Simulation summary

compound	symmetry	theory	volume [Å³ per atom]	measured
Bi₂₄O₃₃(AsO₄)₂	P222	r2SCAN meta-GGA	16.3	-
lithium cadmium gallium sulfide LiCd₂GaS₄	I4̄2m	r2SCAN meta-GGA	22.7	-
Rb3InBi2	Ibam	r2SCAN meta-GGA	46.5	-
Mg3CdS4	P-43m	r2SCAN meta-GGA	23.3	-
TiCuSn	P63mc	r2SCAN+rVV10	16.6	-
Nb-Mo-Mn compound Nb₄MoMn	P4/mmm	r2SCAN meta-GGA	16.4	-
Zn₅OS₄	I4̄m2	r2SCAN meta-GGA	17.7	-
zincospiroffite (Zn₂Te₃O₈)	-	r2SCAN+rVV10	14.4	volume = 14.82 Å³/atom (diffraction)
CaLaCrMoO₆	Pc	r2SCAN+U	12.0	-
magnesium mercury tin arsenide MgHgSn₂As₄	I4̄	r2SCAN meta-GGA	28.0	-
barium bismuth indium oxide Ba₄BiInO₈	C2/m	HSE06 hybrid DFT	17.2	-
indium gallium telluride InGaTe	P3m1	r2SCAN+rVV10	26.8	-